At the PET-OMAD-S (machine-learned potential) level, ScYPtGa in Amm2, orthorhombic (remark: without LO-TO splitting) shows a highest-frequency Γ mode without LO–TO splitting of 233 1/cm.
At the PBEsol+D3(BJ) level, AsTe₂ in C2/m, monoclinic ([001]–[010] shear strain: +1.5%) (remark: without LO-TO splitting) shows a highest-frequency Γ mode without LO–TO splitting of 195 1/cm.
According to DFT-PBEsol, V4NbGe4 in I4/m (remark: without LO-TO splitting) has a highest-frequency Γ mode without LO–TO splitting of 285 1/cm.
According to r2SCAN+D3(BJ), TiPt₂S₂Se₄ in P3m1, trigonal (P = 2 GPa) (remark: without LO-TO splitting) has a highest-frequency Γ mode without LO–TO splitting of 335 1/cm.
At the DFT-PBEsol level, La6As3P in Cm (+1.5% uniaxial strain along [100], other dimensions held) (remark: without LO-TO splitting) shows a highest-frequency Γ mode without LO–TO splitting of 250 1/cm.
At the DFT-r2SCAN level, K₂NaInBr₄ in P2/m, monoclinic (remark: without LO-TO splitting) shows a highest-frequency Γ mode without LO–TO splitting of 147 1/cm.
At the DFT-r2SCAN level, BaLaNO in R3m, rhombohedral ((10-10) biaxial strain, ε = +1.5%) (remark: without LO-TO splitting) shows a highest-frequency Γ mode without LO–TO splitting of 448 1/cm.
At the optPBE-vdW level, MgCdSTe in P3m1, trigonal ([0001] axis strained by +1%, remaining dimensions unchanged) (remark: without LO-TO splitting) shows a highest-frequency Γ mode without LO–TO splitting of 329 1/cm.
According to PET-OMAD-S (machine-learned potential), La₂InSi in Amm2, orthorhombic (remark: without LO-TO splitting) has a highest-frequency Γ mode without LO–TO splitting of 232 1/cm.
Measurements on LaFeO3 (Pnma) find a highest zone-centre phonon of 642 cm⁻¹ (at 80 K, by Raman scattering, on a powder). At the DFT-HSE06 level, cubic LaFeO3 in Pm-3m (remark: without LO-TO splitting) shows a highest-frequency Γ mode without LO–TO splitting of 621 1/cm.
At the MACE-MPA-0 (machine-learned potential) level, SrNiSnGe₂ in I4mm, tetragonal (remark: without LO-TO splitting) shows a highest-frequency Γ mode without LO–TO splitting of 213 1/cm.
According to DFT-r2SCAN, CrIr3 in Pm-3m (+0.75% biaxial strain in the (110) plane) (remark: without LO-TO splitting) has a highest-frequency Γ mode without LO–TO splitting of 200 1/cm.
At the DFT-r2SCAN level, ZrAuLi in I4mm, tetragonal (remark: without LO-TO splitting) shows a highest-frequency Γ mode without LO–TO splitting of 417 1/cm.
At the DFT-PBEsol level, Pt₂CuAl in I4/mmm, tetragonal (remark: without LO-TO splitting) shows a highest-frequency Γ mode without LO–TO splitting of 291 1/cm.
According to DFT-r2SCAN, Hg₄SSeTe₂ in R-3m, rhombohedral (P = 1.5 GPa) (remark: without LO-TO splitting) has a highest-frequency Γ mode without LO–TO splitting of 174 1/cm.
According to DFT-HSE06, Lu₃AuO₆ in P-1, triclinic (remark: without LO-TO splitting) has a highest-frequency Γ mode without LO–TO splitting of 677 1/cm.
At the DFT-HSE06 level, MgLaSn2 in P4/mmm (remark: without LO-TO splitting) shows a highest-frequency Γ mode without LO–TO splitting of 195 1/cm.
At the DFT-r2SCAN level, Zn4S2SeTe in Pm (+1.6% uniaxial strain along [100]) (remark: without LO-TO splitting) shows a highest-frequency Γ mode without LO–TO splitting of 304 1/cm.
At the BEEF-vdW level, Cu2CdSiS2Te2 in C2 (remark: without LO-TO splitting) shows a highest-frequency Γ mode without LO–TO splitting of 443 1/cm.
At the DFT-PBEsol level, TlNaAg₂Se₂ in P-3m1, trigonal (remark: without LO-TO splitting) shows a highest-frequency Γ mode without LO–TO splitting of 165 1/cm.
According to DFT (LDA), K2PbGeBr6 in R3 (remark: doubtful: it relaxed to a cell whose proportions differ from the given one's by over 8%; without LO-TO splitting) has a highest-frequency Γ mode without LO–TO splitting of 159 1/cm.
At the DFT (LDA) level, WO₂Cl₂ in Cmcm, orthorhombic (remark: without LO-TO splitting) shows a highest-frequency Γ mode without LO–TO splitting of 748 1/cm.
At the DFT-PBEsol level, CoNiW₂P₄ in P-3m1, trigonal (remark: without LO-TO splitting) shows a highest-frequency Γ mode without LO–TO splitting of 401 1/cm.
According to SevenNet-0 (machine-learned potential), NiZnAl in P4₂/mmc, tetragonal (remark: without LO-TO splitting) has a highest-frequency Γ mode without LO–TO splitting of 307 1/cm.